{"compound": "NaBaIrH6", "space_group": "F-43m, no. 216", "system": "Ru(Ir), 1 of 4 replaced", "method": "HSE06", "remark": "doubtful: the run may have ended in a false, metastable or unconverged electronic or spin state", "calculated largest energy gap near the Fermi level [eV]": 2.462, "calculated energy separation between the highest filled and lowest empty states [eV]": 2.462}
{"compound": "Rb2Ni3S4", "space_group": "Fmmm, no. 69", "system": "neutral S(Ni) (site 2 of 2), cell size N_atoms = 36", "method": "GW (G0W0@PBEsol)", "calculated largest energy gap near the Fermi level [eV]": 1.692, "calculated energy separation between the highest filled and lowest empty states [eV]": 1.692}
{"compound": "Zr3GeO8", "space_group": "I-42m", "system": "Cd substituting for Ge, 1 in 4", "method": "HSE06", "calculated largest energy gap near the Fermi level [eV]": 4.515, "calculated energy separation between the highest filled and lowest empty states [eV]": 0.000, "total magnetic moment per cell [μB]": 2, "maximum local spin moment [μB]": 0.282}
{"compound": "Cd3Zn2S5", "space_group": "Cm, no. 8", "method": "BLYP", "calculated largest energy gap near the Fermi level [eV]": 1.220, "calculated energy separation between the highest filled and lowest empty states [eV]": 1.220}
{"compound": "Ga3Al3N2P4", "space_group": "Pm, no. 6", "method": "PBEsol", "calculated largest energy gap near the Fermi level [eV]": 0.216, "calculated energy separation between the highest filled and lowest empty states [eV]": 0.216}
{"compound": "wurtzite zinc telluride", "space_group": "P6_3mc, no. 186", "system": "Nb(Zn), 1 of 18 replaced", "method": "PBEsol", "remark": "doubtful: the moment doesn't fit the electron count, so bands are partly filled on this k-mesh", "calculated largest energy gap near the Fermi level [eV]": 0.519, "calculated energy separation between the highest filled and lowest empty states [eV]": 0.000, "measured": "ZnTe (P63mc): band gap = 2.3 eV (nanostructure, micro-photoluminescence of single nanowires at room temperature)"}
{"compound": "Rb2PtH6", "space_group": "Fm-3m, no. 225", "system": "neutral V(Pt), cell size N_atoms = 36", "method": "HSE06", "calculated largest energy gap near the Fermi level [eV]": 3.201, "calculated energy separation between the highest filled and lowest empty states [eV]": 3.201}
{"compound": "LaTaN2O", "space_group": "Pbcm, no. 57", "method": "PBEsol", "calculated largest energy gap near the Fermi level [eV]": 1.417, "calculated energy separation between the highest filled and lowest empty states [eV]": 1.417, "measured": "LaTaN2O (alloy, C2/m): band gap = 1.9 eV (optical measurement)"}
{"compound": "rocksaline MgMoN2", "method": "DD-RSH-CAM", "calculated largest energy gap near the Fermi level [eV]": 1.299, "calculated energy separation between the highest filled and lowest empty states [eV]": 1.299}
{"compound": "InAl3N4", "space_group": "Cmmm, no. 65", "system": "Sc(In), 1 of 4 replaced", "method": "evGW0@r2SCAN", "calculated largest energy gap near the Fermi level [eV]": 4.530, "calculated energy separation between the highest filled and lowest empty states [eV]": 4.530}
{"compound": "HfTi2SnS8", "space_group": "P3m1", "system": "neutral O interstitial, 36-atom cell", "method": "rVV10", "remark": "doubtful: the cells may differ in a second way, such as a distortion that only some of them made, so their differences needn't come from the stated change", "calculated largest energy gap near the Fermi level [eV]": 0.629, "calculated energy separation between the highest filled and lowest empty states [eV]": 0.629}
{"compound": "Li2YO6I", "space_group": "R-3, no. 148", "system": "Cl(I), 1 of 4 replaced", "method": "LDA", "calculated largest energy gap near the Fermi level [eV]": 1.485, "calculated energy separation between the highest filled and lowest empty states [eV]": 1.485}